hexagonal diberyllium boride (P-62m, #189) / PBE / cell volume per atom 7.2 Å³/atom [expt.: Be2B (Fm-3m): volume = 8.49 Å³/atom (diffraction)]
tetragonal Zr5IrC3 (P4/mmm, #123) / r²SCAN / cell volume per atom 15.4 Å³/atom